{"compound": "InSbSe4", "space_group": "P2/m", "method": "HSE06+D3(BJ)", "DOS near E_F (about ±0.4 eV) [states/eV per atom]": 0.423}
{"compound": "monoclinic tantalum ditelluride", "space_group": "C2/m", "system": "at p = 6 GPa", "method": "r2SCAN+D3(BJ)", "mean atomic volume [Å3/atom]": 24, "experimental value": "TaTe2 (C2/m) at ambient pressure: volume 26.32 Å³/atom (diffraction)"}
{"compound": "Ni7Fe6Pt", "space_group": "P4/mmm", "method": "PBEsol", "formation energy per atom [eV atom⁻¹]": 0.0}
{"compound": "Mn2NdBaO5", "space_group": "P4/mmm", "method": "PBEsol", "calculated E_g [eV]": 0.0}
{"compound": "PbCaSeS", "space_group": "P4mm", "method": "HISS", "CBM effective mass [mₑ]": 0.16}
{"compound": "BeMg2SeTe2", "space_group": "Imm2", "method": "HSE06", "mass density [g/cm³]": 3.997, "nearest-neighbor distance averaged over all atoms [Å]": 2.468, "unit-cell parameter a [Å]": 4.165, "lattice parameter b [Å]": 12.90, "c-axis length [Å]": 6.057, "average of the 4 shortest interatomic distances from the Mg site [Å]": 2.718}
{"compound": "BiCsSSe", "space_group": "R3m", "system": "(0001)-plane biaxial strain: -1.6%", "method": "LDA", "mean atomic volume [Å3/atom]": 30}
{"compound": "Hg4Mg3Se2Te5", "space_group": "R3m", "system": "under uniaxial strain of -1.6% in the [0001] direction", "method": "HSE06", "unit-cell parameter a [Å]": 4.543, "c-axis length [Å]": 75.84, "mass density [g/cm³]": 6.141, "nearest-neighbor distance averaged over all atoms [Å]": 2.730, "minimum distance from Te to its nearest neighbors [Å]": 2.772, "longest center-to-vertex distance in the Te coordination polyhedron [Å]": 2.834}
{"compound": "NaHS", "space_group": "Pmc21", "method": "PBEsol", "mean atomic volume [Å3/atom]": 22}
{"compound": "Mn2Co21B6", "space_group": "Fm-3m", "method": "PBEsol+DMFT", "maximum long-time d-shell magnetic moment in the paramagnetic phase [Bohr magnetons]": 3.018, "maximum equal-time d-shell moment [Bohr magnetons]": 3.341}
{"compound": "Ni2PtMn3", "space_group": "Cmmm", "method": "SCAN", "remark": "not the ground state; doubtful: it includes the strain energy of another functional's geometry", "formation energy per atom [eV atom⁻¹]": -0.4}
{"compound": "Nb2Sn2PtS10", "space_group": "P-3m1", "system": "at p = 6 GPa", "method": "LDA", "calculated E_g [eV]": 0.0}